PET-OMat-S (machine-learned potential) predicts that MnP-type NiSi in #62 has a volume of 12.1 Å³ per atom. When it is measured, the volume is 12.10 Å³/atom (diffraction).
DFT (LDA) predicts that InScO3 in P63/mmc has a volume of 12.5 Å³ per atom.